crystal	space group	system	functional	remark	result	measured
intermetallic CuAu	P-3m1	-	PBEsol	-	resistivity at 300 K 4 μΩ cm	CuAu (Fm-3m): resistivity = 14 μΩ cm (atomically disordered)
intermetallic NbW3	Immm	at 2 GPa	PBEsol	without LO-TO splitting	highest zone-center phonon frequency 266 cm⁻¹	-
nickel tantalum oxide (NiTa2O6)	C2/m	-	PBEsol	-	volume 12 Å³ per atom	NiTa2O6 (P42/mnm): volume = 11.33 Å³/atom (diffraction)
KRbSrZn2Se4	Cm	-	optB88-vdW	-	hole mass (harmonic mean over directions) 0.764 m_e	-
Ti2FeIr2PdAl2	P-4m2	+1% biaxial strain in the (001) plane	PBEsol	-	volume 14 Å³ per atom	-
Ti2GeO	R3m	-	N12	-	formation energy -1.4 eV per atom	-
intermetallic LaNiPtGa	R3m	-	SevenNet-0 (machine-learned potential)	-	volume 20 Å³ per atom	-
intermetallic Li2CaMg3Au6	Cmmm	-	MACE-MPA-0 (machine-learned potential)	-	formation energy -0.6 eV per atom	-
Sr	Fm-3m	-	WC	-	calculated band gap 0.0 eV	band gap = 0 eV (fcc, a metal, no gap)
cesium silver magnesium telluride (CsAgMgTe2)	I-4m2	-1.5% [100] uniaxial strain	PET-OMat-S (machine-learned potential)	-	volume 34 Å³ per atom	-
In5AlP2As4	R3	-	PBEsol	-	mean electron effective mass 0.03 electron masses	-
MnRhPtZn	F-43m	-	r2SCAN	-	density of states within about 0.2 eV of the Fermi level 0.352 states/eV per atom; mean Fermi velocity 5.456 10⁵ m/s; spin polarisation near the Fermi level 15.69 %; largest spin moment on one atom 3.975 μB	-
calcium copper silicide (Ca2Cu3Si)	R-3m	cell parameters taken from Ca2Ir3Si	r2SCAN	-	resistivity times mean free path, ρλ (along c) 11.39 10⁻¹⁶ Ω m²	-
barium strontium calcium sulfide (BaSr2CaS4)	Cmmm	-	HSE06	-	calculated band gap 3.2 eV	-
titanium silicide (TiSi2)	Cmcm	cell parameters taken from ZrSi2	PBEsol	-	density of states within about 0.2 eV of the Fermi level 0.329 states/eV per atom; Drude plasma energy (mean over directions) 2.853 eV; resistivity times mean free path, ρλ (mean over directions) 25.78 10⁻¹⁶ Ω m²	unstrained TiSi2 (Fddd): plasma energy = 4.2 eV (Drude fit to optical constants)
Na2Al2SeS3	P1	-	PET-OMat-S (machine-learned potential)	-	formation energy -1.2 eV per atom	-
vanadium boride (VB3)	R-3m	-	vdW-DF	-	density of states within about 0.2 eV of the Fermi level 0.466 states/eV per atom	-
rhombohedral BiAlO3	R3c	+4.5% shear strain between [1-100] and [11-20]	MN12-L	-	calculated smallest direct gap 3.368 eV	-
CuSn4	Ccce	+1% uniaxial strain along [010]	PBEsol	without LO-TO splitting	highest zone-center phonon frequency 156 cm⁻¹	-
intermetallic LaAgZnAl2	Imm2	-	r2SCAN	-	electron-phonon coupling constant λ 0.378; electrons' mean free path at 300 K 8.551 nm	-
ordered Hf0.5Ti0.5Zn	P4/mmm	-	r2SCAN	-	lattice constant a 2.992 Å; lattice constant c 3.691 Å; density 8.972 g/cm³; mean distance to the nearest neighbour 2.808 Å; mean distance from Ti to its 12 nearest neighbours 2.869 Å; mean distance from Hf to its 12 nearest neighbours 2.869 Å	-
C2ClNO	P-1	at 3 GPa	r²SCAN+D3(BJ)	-	longest distance from Cl to its first shell of neighbours 1.721 Å; change in volume -17.78 %	-
ordered Mg0.5Hg0.5S	Cm	-	MACE-MPA-0 (machine-learned potential)	without LO-TO splitting	highest zone-center phonon frequency 313 cm⁻¹	-
HfMnAuRh	F-43m	on the lattice of HfMnRuRh	PET-OMat-S (machine-learned potential)	-	lowest optical phonon at the zone centre (negative if imaginary) 94.07 cm⁻¹	-
strontium lanthanum ruthenium oxide (Sr2LaRuO6)	R-3	-	GAM	not the ground state	hole mass (harmonic mean over directions) 3.700 m_e; largest spin moment on one atom 2.134 μB	-
CdI2-type SiS2	-	+3% biaxial strain parallel to (0001)	MACE-MPA-0+D3(BJ) (machine-learned potential)	-	energy relative to the unstrained cell 26.39 meV/atom; mean in-plane stress, positive in tension 7.096 GPa	-
Ba2Zn2OSe2F2	I4/mmm	-	optB88-vdW	-	calculated band gap 1.5 eV	-
K2ScSbTe3S	Pm	+2.4% [001] uniaxial strain	HSE06	-	calculated band gap 1.9 eV	-
CaMg2P2	P-3m1	-	PET-OMAD-S (machine-learned potential)	-	shear modulus (Hill average) 40.39 GPa; Young's modulus (Hill average) 97.74 GPa; elastic constant C11 115.6 GPa; elastic constant C12 39.60 GPa; elastic constant C13 28.65 GPa; elastic constant C33 87.56 GPa	-
lutetium rhodium germanide (Lu2Rh3Ge)	R-3m	-	r2SCAN	-	resistivity at 300 K 30 μΩ cm	-
tantalum tungsten molybdenum carbide (Ta2WMoC2)	Pm	-	LAK	-	density of states within about 0.2 eV of the Fermi level 0.405 states/eV per atom	-
intermetallic TaPdZn2	P4/mmm	-	OFR2	-	density of states within about 0.2 eV of the Fermi level 0.381 states/eV per atom; mean Fermi velocity 5.593 10⁵ m/s	-